- tetragonal PtCoNiAl3 [P4mm]: PBEsol lowest optical phonon at the zone centre (negative if imaginary) 82.67 cm⁻¹, resistivity from phonons at 300 K (in the basal plane) 11.59 μΩ cm, resistivity from phonons at 300 K (along c) 10.42 μΩ cm, electron-phonon coupling constant λ 0.419, electrons' mean free path at 300 K 17.35 nm
- trigonal Ti3WAl2C2 [P3m1]: r2SCAN bulk modulus 167 GPa
- WSiN2 [P3m1]: PET-OMAD-S (machine-learned potential) (remark: without LO-TO splitting) top optical phonon 992 cm⁻¹
- zinc-blende InP [F-43m]: PBE volume 26.5 Å³ per atom [experimental value: volume 25.41 Å³/atom (diffraction)]
- defect chalcopyrite zinc selenogallate [I-4]: PBEsol bulk modulus 43 GPa [experimental value: ZnGa2Se4 (defect stannite, I-42m): bulk modulus 47 GPa (powder, 300 K, high-pressure X-ray diffraction)]
- shandite-type Ni3Sn2S2 [R-3m], -1.2% uniaxial strain along [0001]: r2SCAN volume 16.2 Å³ per atom [experimental value: unstrained Ni3Sn2S2 (R-3m): volume 16.19 Å³/atom (diffraction)]
- tetragonal HfVCSi [P4/mmm], using the HfZrCSi cell parameters: PBE net moment 0.22 μB per atom
- antifluorite disodium selenide [Fm-3m], (001) biaxial strain, ε = +3%: PBE+D3(BJ) theoretical band gap 1.86 eV
- half-Heusler MgNiSb [F-43m]: PBEsol (remark: without LO-TO splitting) top optical phonon 259 cm⁻¹
- NiAs-type scandium monotelluride: r2SCAN elastic Debye temperature 291.2 K
- tetragonal PbGeO4 [I41md]: PBEsol density 8.073 g/cm³, mean distance to the nearest neighbour 1.923 Å, lattice constant a 6.704 Å, lattice constant c 6.293 Å, mean distance from Pb to its 6 nearest neighbours 2.144 Å, mean distance from Ge to its 6 nearest neighbours 1.948 Å
- MgZnO2 [P3m1], -2% biaxial strain in the (0001) plane: PBEsol shear modulus (Hill average) 41.39 GPa, Young's modulus (Hill average) 113.3 GPa, elastic constant C11 206.3 GPa, elastic constant C12 123.7 GPa, elastic constant C13 106.3 GPa
- AlB2-type titanium diboride, at 7.5 GPa: MS2 density of states within about 0.2 eV of the Fermi level 0.125 states/eV per atom
- hexagonal NbC (columbium carbide) [P-6m2], using the MoC cell parameters: r2SCAN resistivity times mean free path, ρλ (in the basal plane) 6.485 10⁻¹⁶ Ω m², resistivity times mean free path, ρλ (along c) 7.164 10⁻¹⁶ Ω m²
- trigonal AlBN2 [P3m1], [1-100] axis strained uniaxially by -1.5%: PBE+D4 theoretical band gap 4.19 eV
- zinc-blende cadmium monosulfide [F-43m], at 4 GPa: LDA hole mass (harmonic mean over directions) 0.257 m_e [experimental value: CdS (wurtzite, zincblende) at ambient pressure: hole mass 0.8 m_e (300 K)]
- tetragonal HfNb2N3 [I4/mmm]: PET-OMAD-S (machine-learned potential) energy of formation -1.46 eV per atom
- trigonal BeCdSSe [P3m1], (0001) biaxial strain, ε = -3.6%: PBEsol+D3(BJ) volume 18.8 Å³ per atom
- KAuF6 [R-3m]: HSE06@PBE theoretical band gap 4.42 eV
- D022 NbGa3: PBEsol resistivity at 300 K 23.9 μΩ cm
- trigonal GaBPSb [P3m1], at 1.5 GPa: HSE06@PBE theoretical band gap 1.25 eV
- cubic boron monoarsenide [F-43m], under biaxial strain of +3% in the (001) plane, other dimensions fixed: GLLB-SC mean electron mass 0.30 electron masses
- PbSiO4 [I41md]: PET-OMAD-S (machine-learned potential) (remark: doubtful: the cell and its end members may not have kept one structure) energy of mixing from PbO2 and SiO2 in the P42/mnm structure 193.4 meV/atom
- ZrV3 [Fm-3m]: LDA (remark: doubtful: it includes the strain energy of another functional's geometry) energy of mixing from V and Zr in the Im-3m structure 185.5 meV/atom